Calculated properties

HSE06 with spin–orbit coupling run on As1 P1 Rh1 [P21/c, #14], p-type transport finished: thermopower S with 1e+18 carriers/cm³ at 600 K = 570 μV/K, thermopower S with 1e+19 carriers/cm³ at 600 K = 374 μV/K, thermopower S with 1e+20 carriers/cm³ at 600 K = 187 μV/K, thermopower S with 1e+21 carriers/cm³ at 600 K = 78 μV/K
hybrid DFT (HSE06) run on Ruddlesden–Popper Nd2Ti2O5S2, conduction electrons finished: peak relaxation-time-normalized power factor at 300 K = 9.5 ×10¹⁰ W/(m K² s), peak relaxation-time-normalized power factor at 600 K = 19 ×10¹⁰ W/(m K² s), peak relaxation-time-normalized power factor at 900 K = 28 ×10¹⁰ W/(m K² s)
DFT (r2SCAN) run on Cl1 Lu1 Mo1 O4 [P-1, #2] finished: shortest Mo–O distance = 1.74 Å, shortest Lu–O distance = 2.22 Å, shortest Lu–Cl distance = 2.68 Å
r2SCAN+rVV10 run on kermesite (Sb2OS2) finished: ω_max = 656 cm^-1, maximum ω_LO(Γ) = 630 cm^-1, average phonon frequency ⟨ω⟩ = 222 cm^-1, Debye temperature θ_D from the average phonon frequency = 425 K, largest gap in the vibrational density of states (VDOS) = 0 cm^-1, E_ZPE = 41.2 meV atom⁻¹
r2SCAN and HSE06 run on Al3 Cr1 Mg2 S8 [R-3m, #166] finished: frequency of the strongest IR mode = 318 cm^-1, I_IR of the strongest band = 3020 km/mol, total infrared absorption intensity = 7395 km/mol, ω_LO,max = 473 cm^-1
DFT (r2SCAN) run on KNO3 [R3m] (remark: without LO-TO splitting) finished: highest Γ-point phonon frequency = 1373 cm^-1
DFT (r2SCAN) run on Ga8As7N [F-43m] finished: root-mean-square displacement of Ga along one axis at 298 K = 0.092 Å, root-mean-square displacement of As along one axis at 298 K = 0.085 Å, root-mean-square displacement of N along one axis at 298 K = 0.085 Å
DFT (r2SCAN) run on Bi1 Cd2 O6 Sb1 [R3, #146] finished: average on-site force constant of Bi = 180 N/m, average on-site force constant of Cd = 134 N/m, average on-site force constant of Sb = 509 N/m, average on-site force constant of O = 165 N/m
HSE06 with spin–orbit coupling run on Mg3 Mo1 N4 [Pmn21, #31], conduction electrons finished: thermopower S with 1e+18 carriers/cm³ at 900 K = -829 μV/K, thermopower S with 1e+19 carriers/cm³ at 900 K = -630 μV/K, thermopower S with 1e+20 carriers/cm³ at 900 K = -432 μV/K, thermopower S with 1e+21 carriers/cm³ at 900 K = -232 μV/K
r2SCAN+U run on Cu1 Mn1 O3 [P-1, #2] finished: average Cu vibrational frequency ω_av = 199 cm^-1, average Mn vibrational frequency ω_av = 335 cm^-1, average O vibrational frequency ω_av = 470 cm^-1
r2SCAN+rVV10 run on Pt1 Se2 [R-3m, #166], at a temperature of 300 K finished: force from third-order IFCs as % of that from second-order IFCs at classical thermal displacements = 14, four-phonon percentage of the total scattering rate of heat-carrying phonons = 5, coherences' conductivity κ_C as a percentage of total lattice thermal conductivity = 0.00
HSE06 with spin–orbit coupling run on Hf2Ni2GaBi [I-42d] finished: n_i at 300 K = 6.8e+15 per cm³, n_i at 600 K = 1.4e+18 per cm³, n_i at 900 K = 1.2e+19 per cm³
HSE06 with spin–orbit coupling run on B2 ScIr, p-type transport finished: thermopower S with 1e+18 carriers/cm³ at 900 K = 24 μV/K, thermopower S with 1e+19 carriers/cm³ at 900 K = 25 μV/K, thermopower S with 1e+20 carriers/cm³ at 900 K = 31 μV/K, thermopower S with 1e+21 carriers/cm³ at 900 K = 57 μV/K
DFT (r2SCAN) run on Fe2P-type Ni2P finished: energy below which phonons contribute half of the electrical resistivity at 77 K = 11 meV
r2SCAN+rVV10 run on ordered Mg0.25Cd0.75Te [P-43m, #215] (remark: without LO-TO splitting) finished: highest Γ-point phonon frequency = 252 cm^-1
hybrid DFT (HSE06) run on Cl1 Tl1 [Cmcm, #63] finished: optical dielectric constant = 4.62, RI = 2.15, refractive index anisotropy (Δn) = 0.143, below-bandgap Fresnel reflectance = 0.133, α_e = 7.67 Å³ per formula unit [observed: Cl1 Tl1 (Pm-3m): electronic permittivity 4.76 (293 K), refractive index 2.2 (at 750 nm)]